crystal & symmetry & system & observed & theory & remark & result \\
\hline
D022 Pd3In & - & - & - & DFT-r2SCAN & - & electronic density of states near the Fermi level (within about 0.2 eV) 0.365 states/eV per atom; average Fermi velocity 7.199 10⁵ m/s; isotropically averaged Drude plasma energy 5.891 eV; basal-plane Drude plasma energy ħω_p 5.596 eV; Drude plasma frequency for light polarized along c 6.442 eV; orientation-averaged ρλ product 11.45 10⁻¹⁶ Ω m² \\
Ca2H2O2ClBr & P3m1 & on the lattice of Pb2H2O2ClBr & - & DFT-HSE06 & - & theoretical Eg (direct) 5.333 eV \\
c-hafnium(IV) nitride & - & +3% uniaxial deformation along [110] & - & DFT-PBEsol & without LO-TO splitting & highest-frequency Γ mode without LO–TO splitting 675 cm⁻¹ \\
2H-aluminum nitride & - & applied [0001]–[11-20] shear of +1.12% & - & r2SCAN+D3(BJ) & - & strain energy 0.501 meV per atom; shear component of the stress tensor 1.388 GPa \\
wurtzite zinc(II) oxide & - & +2% uniaxial deformation along [11-20] & unstrained ZnO (P63mc): a = 3.252, c = 5.203 Å; unstrained ZnO (hexagonal, P63mc): density 5.66 g/cm³ & DFT-r2SCAN & - & a 3.229 Å; lattice parameter c 5.182 Å; theoretical density 5.695 g/cm³; mean NN distance 1.974 Å; min. Zn–1NN distance 1.974 Å; maximum first-shell bond length around zinc 1.982 Å \\
ordered Hg0.5Mg0.5Se & Pmc2_1, #26 & under biaxial strain of +2.4% in the (001) plane & - & PET-OMAD-S+D3(BJ) (machine-learned potential) & - & strain energy 6.848 meV per atom; avg. in-plane stress (+ = tension) 1.716 GPa \\
Pd4Se & P-42_1c, #114 & under biaxial strain of -2% in the (001) plane & - & SCAN+rVV10 & - & electronic density of states near the Fermi level (within about 0.2 eV) 0.424 states/eV per atom; strain energy 5.224 meV per atom; avg. in-plane stress (+ = tension) -2.846 GPa \\
silver aluminium sulfide (AgAlS2) & P3m1, #156 & under biaxial strain of +3% in the (0001) plane & unstrained AgAlS2 (P3m1): volume 18.14 Å³/atom (diffraction) & DFT-PBEsol & - & atomic volume 18.6 A^3/atom \\
fluorite thoria & - & - & highest zone-centre phonon 465.7 cm⁻¹ (Raman) & DFT-PBEsol & without LO-TO splitting & highest-frequency Γ mode without LO–TO splitting 451 cm⁻¹ \\
thallium lead iodide (TlPbI3) & R-3, #148 & - & - & DFT-r2SCAN & doubtful & electron effective mass m* 0.62 m0 \\
Sn3Ge3Se2Te4 & Cm, #8 & - & - & PBE0 & doubtful: the cell's symmetry or starting geometry may have kept it from a lower structure & theoretical Eg (direct) 1.087 eV \\
ordered In0.4Al0.6P0.8Sb0.2 & R3m, #160 & under biaxial strain of +1% in the (11-20) plane & - & DFT (LDA) & - & atomic volume 24.1 A^3/atom \\
Zr4Si2CN & P-3m1 & -2.25% biaxial strain in the (0001) plane & - & optB86b-vdW & - & theoretical electronic band gap 0.00 eV \\
Cu2CdSnSe3S & Cm, #8 & - & - & MACE-MPA-0 (machine-learned potential) & - & atomic volume 24.4 A^3/atom \\
NbWV2Si4 & Pmm2, #25 & same cell size and shape as NbWTi2Si4 & - & BEEF-vdW & - & electronic density of states near the Fermi level (within about 0.2 eV) 0.734 states/eV per atom \\
ordered AuInTe1.5Se0.5 & P1, #1 & - & - & DFT-PBEsol & - & K0 26 GPa \\
CsRb2P & Fm-3m, #225 & - & - & PET-OMat-S (machine-learned potential) & - & K0 13 GPa \\
NbIrCuPt & Pmmm & - & - & MACE-MPA-0 (machine-learned potential) & - & atomic volume 14.8 A^3/atom \\
MgGa2SiN4 & I-42m & at 9 GPa & - & DFT-r2SCAN & - & lowest optical phonon frequency at Γ (imaginary shown as negative) 218.2 cm⁻¹; mean clamped-ion dielectric constant 4.680; long-wavelength index of refraction (isotropic average) 2.163; birefringence (ne − no) 0.017 \\
HfV3C2N2 & P3m1, #156 & same cell size and shape as HfTa3C2N2 & - & PBEsol+DMFT & - & theoretical electronic band gap 0.00 eV \\
zirconium carbosulfide MAX phase & P6_3/mmc, #194 & - & - & DFT (LDA) & - & ΔHf -1.56 eV/atom \\
MgYZn2Pb & I-4m2, #119 & - & - & vdW-DF-C09 & - & electronic density of states near the Fermi level (within about 0.2 eV) 0.257 states/eV per atom \\
HgAs2O6 & P-31m, #162 & - & volume 11.28 Å³/atom (293 K, diffraction) & WC & - & atomic volume 11.6 A^3/atom \\
AgAuS2 & C2/m, #12 & +1% uniaxial deformation along [100] & - & HSE06+D3(BJ) & - & lowest optical phonon frequency at Γ (imaginary shown as negative) 37.67 cm⁻¹ \\
Sr2Cr3As2O2 & I-4m2, #119 & - & Sr2Cr3As2O2 (I4/mmm): ordered moment 3.34 μB (for Cr, neutron powder diffraction) & HSEsol & - & electronic density of states near the Fermi level (within about 0.2 eV) 0.228 states/eV per atom; spin polarization ratio near the Fermi energy 15.94 %; largest single-site spin moment (m_max) 3.616 Bohr magnetons \\
La2OS2 & Ibam, #72 & - & - & DFT-HSE06 & - & atomic volume 22.4 A^3/atom \\
RbWF6 & R-3 & - & - & DFT (LDA) & doubtful: the cells may be in different spin or electronic states, so their differences needn't come from the stated change & electronic density of states near the Fermi level (within about 0.2 eV) 1.915 states/eV per atom \\
ordered Mg0.25Cd0.5Zn0.25O & Imma, #74 & - & - & evGW0@r2SCAN & - & theoretical electronic band gap 1.90 eV \\
Na2TiO3 & C2/c & - & - & DFT-HSE06 & - & theoretical Eg (direct) 5.515 eV \\
ε-indium monoselenide & - & - & highest zone-centre phonon 226 cm⁻¹ (Raman scattering) & DFT (LDA) & without LO-TO splitting & highest-frequency Γ mode without LO–TO splitting 231 cm⁻¹ \\
B4AsP3 & Cm & - & - & DFT-r2SCAN & - & atomic volume 12.2 A^3/atom \\
ordered Ga0.25Al0.75N & Amm2, #38 & under biaxial strain of -1% in the (001) plane & - & DFT-PBEsol & - & atomic volume 10.6 A^3/atom \\